compound  space group  case  lab value  method  result
γ-TiCu  -  uniaxial strain ε = -3% along [001]  unstrained TiCu (P4/nmm): volume = 14.22 Å³/atom (diffraction)  EAM (force field)  V/N 14.8 Å³/atom
CaGe2O5  P-1  +3% uniaxial strain along [010]  -  PET-OMAD-S+D3(BJ) (machine-learned potential)  strain energy per atom 5.457 meV atom⁻¹; σ (uniaxial, tension positive) 5.420 GPa
MoS<sub>2</sub>  -  2D slab  -  DFT-LDA  conduction band minimum below the vacuum level 4.42 eV
ordered Co<sub>2</sub>Hf<sub>0.5</sub>Zr<sub>0.5</sub>Si<sub>2</sub>  C2/m  (100)-plane biaxial strain: +0.75%  -  PET-OMAD-S (machine-learned potential)  strain energy per atom 1.536 meV atom⁻¹; ⟨σ<sub>∥</sub>⟩ (tension positive) 2.445 GPa
ZnPbAl  P4mm  -  -  DFT (PBEsol)  calculated density 7.514 g/cm³; average nearest-neighbor distance 2.767 angstrom; lattice parameter along the a axis 3.147 angstrom; unit-cell parameter c 6.686 angstrom; mean distance d<sub>avg</sub> of the 9 nearest atoms from the Pb site 3.131 angstrom
AgCuNi2O4  P63/mmc  -  -  PBE+U  V/N 11.5 Å³/atom
Sr2RuSnO6  P4/mbm  -  -  hybrid DFT (HSE06)  computed E<sub>g</sub> 0.00 eV
FeCoNi<sub>2</sub>  R-3m  (0001)-plane biaxial strain: -0.5%  -  EAM (force field)  V/N 11.0 Å³/atom